crystal & symmetry & system & functional & remark & result & experimental value \\
\hline
Pb1 Se1 Sr4 Te4 & Cm & - & MACE-MPA-0 (machine-learned potential) & - & Hill shear modulus 22.11 GPa; E$_{VRH}$ 55.03 GPa; Γ-point frequency of the computational cell's topmost phonon branch 125.6 cm^-1; mixing enthalpy with respect to I4/m Sr$_{4}$PbSe$_{5}$ and I4/m Sr$_{4}$PbTe$_{5}$ 7.890 meV/atom; Poisson's ratio (Hill) 0.244; longitudinal sound speed in the polycrystalline material 3.520 km/s & - \\
P2 Sb2 Si1 Sn1 Zn2 & P1 & - & HSE06 & - & average nearest-neighbor distance around Sb (CN = 4) 2.668 angstrom & - \\
lanthanum palladium zinc germanide LaPdZnGe$_{2}$ & I$\bar{4}$m2 & (110) biaxial strain, ε = -2% & MS2 & - & D(E) averaged from about 0.2 eV below to about 0.2 eV above E$_{F}$ 0.252 states/eV per atom & - \\
LiBiTi2O6 & Pmm2 & - & PBEsol & without LO-TO splitting & highest Γ-point phonon frequency 795 cm^-1 & - \\
Br4 Cs1 Ge1 Rb1 & I4mm & (110) biaxial strain, ε = -2% & GW (G₀W₀@r²SCAN) & - & computed bandgap 2.14 eV & - \\
Bi1 F4 Fr2 H2 Rb1 & I4/mmm & - & r2SCAN & - & frequency of the lowest Γ-point optical mode (negative values denote imaginary frequencies) -102.8 cm^-1; average high-frequency dielectric constant 2.871; isotropically averaged refractive index n(λ → ∞) 1.694; optical anisotropy Δn (n$_{e}$ − n$_{o}$) 0.215 & - \\
BeZnPb2SbPAs2 & P1 & - & r²SCAN+SOC & - & volume 25.6 A^3/atom & - \\
As3 Bi1 Si1 Sn1 Zn2 & P1 & - & BEEF-vdW & - & heat of formation -0.07 eV per atom & - \\
Sr2ThAg2S5 & C2/m & - & r2SCAN & - & frequency of the lowest Γ-point optical mode (negative values denote imaginary frequencies) 34.86 cm^-1 & - \\
titanium platinum selenide Ti$_{3}$PtSe$_{8}$ & P$\bar{3}$m1 & - & HSE06+D3(BJ) & without LO-TO splitting & highest Γ-point phonon frequency 341 cm^-1 & - \\
Ag1 In1 Se2 Sn1 Te2 & P1 & - & optB88-vdW & doubtful: it includes the strain energy of another functional's geometry & mixing enthalpy with respect to I$\bar{4}$ AgInSnTe$_{4}$ and I$\bar{4}$ AgInSnSe$_{4}$ 4.958 meV/atom & - \\
wurtzite CdS & P6$_{3}$mc & sheared by +1.5% between the [0001] and [1$\bar{1}$00] axes & r2SCAN & - & frequency of the lowest Γ-point optical mode (negative values denote imaginary frequencies) 42.00 cm^-1; lattice thermal conductivity at 300 K, averaged over x, y and z 13.49 W/m·K; in-plane (⊥ c) lattice thermal conductivity at 300 K 13.30 W/m·K; c-axis component of the lattice thermal conductivity tensor at 300 K 13.87 W/m·K; direction-averaged lattice contribution to the thermal conductivity at 300 K with every element isotopically pure 14.15 W/m·K & unstrained CdS (P63mc): thermal conductivity = 20 W/(m K) (300 K, approximate); unstrained CdS (greenockite, P63mc): thermal conductivity = 14 W/(m K) (in the basal plane); unstrained CdS (wurtzite, P63mc): thermal conductivity = 0.2 W/(cm K) (along c) \\
β-BaHfP$_{2}$O$_{8}$ & - & (0001) biaxial strain, ε = -1.5% & r2SCAN & without LO-TO splitting & highest Γ-point phonon frequency 1227 cm^-1 & - \\
cubic TiC & - & uniaxial strain ∥ [001]: +0.75% & HSE06 & - & D(E) averaged from about 0.2 eV below to about 0.2 eV above E$_{F}$ 0.096 states/eV per atom; ΔE vs. the undeformed cell 0.820 meV/atom; σ (uniaxial, tension positive) 3.567 GPa & - \\
tungsten ruthenium germanide WRu$_{3}$Ge$_{4}$ & R3 & - & SevenNet-l3i5 (machine-learned potential) & - & Hill shear modulus 54.44 GPa; E$_{VRH}$ 144.7 GPa; elastic stiffness c11 236.8 GPa; elastic stiffness c12 118.7 GPa; elastic stiffness c13 78.74 GPa; elastic stiffness c33 245.0 GPa & - \\
YRhAuIn & Pmmm & - & rev-vdW-DF2 & - & volume 19.6 A^3/atom & - \\
PdNiP & P-62m & on the lattice of PdNiAs & PBEsol & - & D(E) averaged from about 0.2 eV below to about 0.2 eV above E$_{F}$ 0.693 states/eV per atom & - \\
Cu3 P1 Se4 & P$\bar{4}$3m & (001) biaxial strain, ε = +1% & SevenNet-l3i5 (machine-learned potential) & - & ΔE vs. the undeformed cell 0.660 meV/atom; mean in-plane stress (negative in compression) 0.500 GPa & - \\
iron aluminum silicide Fe$_{4}$Al$_{3}$Si & P4/mmm & - & PBEsol & - & volume 11.1 A^3/atom & - \\
cubic BAs & F-43m & +2.25% shear strain between [110] and [001] & GAM & - & computed minimum direct band gap 3.015 eV & unstrained BAs (zinc blende, F-43m): smallest direct gap = 4.12 eV (300 K, spectroscopic ellipsometry) \\
Ag1 Mg1 O4 Sb1 & I$\bar{4}$ & - & r2SCAN & - & volume 17.0 A^3/atom & - \\
MgCdS2 & R3m & +1% uniaxial strain along [0001] & evGW0@r²SCAN & - & computed bandgap 3.44 eV & - \\
WCo2Ni & P4/mmm & - & PET-OMat-S (machine-learned potential) & - & Hill shear modulus 110.8 GPa; E$_{VRH}$ 289.2 GPa; elastic stiffness c11 349.6 GPa; elastic stiffness c12 191.5 GPa; elastic stiffness c13 196.5 GPa; elastic stiffness c33 363.6 GPa & - \\
As1 Ga4 N1 P2 & I$\bar{4}$2m & - & PET-OMAD-S+D3(BJ) (machine-learned potential) & without LO-TO splitting & highest Γ-point phonon frequency 551 cm^-1 & - \\
zirconium tantalum carbide ZrTa$_{3}$C$_{4}$ & I4/mmm & - & PBEsol & - & D(E) averaged from about 0.2 eV below to about 0.2 eV above E$_{F}$ 0.294 states/eV per atom; Hill shear modulus 218.8 GPa; E$_{VRH}$ 533.8 GPa; elastic stiffness c11 702.5 GPa; elastic stiffness c12 126.6 GPa; elastic stiffness c13 122.7 GPa & - \\
Ba$_{2}$Zn$_{3}$ intermetallic & C2/m & - & PBEsol & - & computed bandgap 0.00 eV & - \\
cesium scandium sulfide CsScS$_{2}$ & R3m & - & PBEsol & - & static dielectric constant ε$_{0}$ 15.2 & - \\
strontium gold hydride SrAuH$_{3}$ & R3m & - & HSE12s & - & computed minimum direct band gap 3.095 eV; reciprocal of the direction-averaged inverse hole effective mass 0.680 m_0 & - \\
ZnTl2 & I4/mcm & on the lattice of ZnIn2 & HSE12s+SOC & - & computed bandgap 0.00 eV & - \\
L12 VRh$_{3}$ & - & uniaxial strain ∥ [001]: +1.2% & PET-MAD-S 1.6 (machine-learned potential) & without LO-TO splitting & highest Γ-point phonon frequency 235 cm^-1 & - \\
A15 Mo$_{3}$Al & - & - & PBEsol & - & volume 14.9 A^3/atom & - \\
calcium magnesium bismuth hydride CaMgBiH & P4/nmm & - & HSE06 & - & computed minimum direct band gap 1.290 eV & - \\